Simulation summary

[LDA (VWN)+U] NiClBr, sheet: highest spin moment of any atom = 1.666 μ_B
[LDA+U] cobalt dichloride, two-dimensional structure, two monolayers stacked with a 180° twist, chlorine above deeper-lying chlorine: highest spin moment of any atom = 2.641 μ_B
[DFT (PBEsol)] alpha-cobalt (P63/mmc, No. 194): highest spin moment of any atom = 1.552 μ_B, ħω_p (directional average) = 6.327 eV, bare in-plane plasma frequency ω_p,ab = 6.097 eV, unscreened plasma frequency along c = 6.764 eV, direction-averaged resistivity scaling figure of merit (ρ_0λ) = 6.049 10⁻¹⁶ Ω m², basal-plane ρλ = 7.059 10⁻¹⁶ Ω m²; vs observed: ordered moment 1.72 μB (for Co, 0 K, neutron diffraction), plasma energy 3.97 eV (Drude fit by eye to infrared optical constants); Co (P63/mmc): product of resistivity and mean free path 12.2 10⁻¹⁶ Ω m² (film, by Fuchs' model, Fuchs-Sondheimer fit of resistivity against thickness)
[DFT-LDA] hexagonal EuTl2 (P63/mmc, No. 194): highest spin moment of any atom = 6.791 μ_B
[r2SCAN+rVV10] CrPCl, two-dimensional structure, 180°-twisted bilayer, P-on-Cl stacking: highest spin moment of any atom = 2.719 μ_B
[DFT-LDA] cubic Cu3RhN (Pm-3m, No. 221): highest spin moment of any atom = 0.001 μ_B
[HSE06 hybrid DFT] Cr2S2Se, two-dimensional structure: highest spin moment of any atom = 3.311 μ_B
[PBE+U] α-FeSO4 (Cmcm): highest spin moment of any atom = 3.713 μ_B; vs observed: ordered moment 4.1 μB (orthorhombic, for Fe, 4.2 K)
[PBE+D3(BJ)] MnBi2Te4, sheet: highest spin moment of any atom = 4.171 μ_B
[HSE06 hybrid DFT] MnSTe (P2/m): highest spin moment of any atom = 3.694 μ_B
[HSE06 hybrid DFT] vanadium ditelluride, two-dimensional structure: highest spin moment of any atom = 1.460 μ_B
[r2SCAN+rVV10] CsVBr3 (P63/mmc) (remark: not the ground state): highest spin moment of any atom = 2.649 μ_B; vs observed: ordered moment 1.87 μB (CsNiCl3 type, for V, neutron diffraction)
[DFT (PBE)] half-Heusler GdPtBi: highest spin moment of any atom = 6.801 μ_B; vs observed: ordered moment 7.6 μB (half-Heusler (MgAgAs type), for Gd, 0 K, neutron powder diffraction)
[r2SCAN meta-GGA] tetragonal TaTiCo4Al2 (P4/mmm, No. 123), superlattice with a 1 + 1 repeat (remark: doubtful): highest spin moment of any atom = 1.304 μ_B
[r2SCAN meta-GGA] paraelectric hexagonal YMO: highest spin moment of any atom = 3.711 μ_B; vs observed: YMnO3 (hexagonal, P63cm): ordered moment 2.9 μB (for Mn, 30 K, neutron powder diffraction)
[r2SCAN meta-GGA] orthorhombic Cu2CoSn (Cmcm, No. 63) (remark: doubtful): highest spin moment of any atom = 1.555 μ_B
[LDA (VWN)] CoBr2, sheet, two layers, turned 180°, Br over a deeper Br: highest spin moment of any atom = 2.405 μ_B
[RPBE] trigonal EuCd2SbAs (P-3m1, No. 164), superlattice with a 2 + 2 repeat: highest spin moment of any atom = 6.988 μ_B
[LDA+U] cobalt dioxide, two-dimensional structure, bilayer, 0° twist, O atop O: highest spin moment of any atom = 1.074 μ_B, bilayer E_bind per unit area = 0.080 J/m2
[PBE+U] monoclinic MnFeS2O8 (C2/m, No. 12), superlattice with a 1 + 1 repeat: highest spin moment of any atom = 4.690 μ_B
[DFT (PBEsol)] Mn3Fe3SnGe (P3m1), 2 + 2 superlattice: highest spin moment of any atom = 1.836 μ_B
[r2SCAN meta-GGA] TiGaAl2Sb4 (P-4m2): highest spin moment of any atom = 0.899 μ_B
[r2SCAN+rVV10] hexagonal Cs2V2I3Br3 (P-6m2, No. 187), superlattice with a 1 + 1 repeat: highest spin moment of any atom = 2.650 μ_B
[PW91] tetragonal KLaRu2O6 (P4/mmm, No. 123) (remark: doubtful): highest spin moment of any atom = 0.138 μ_B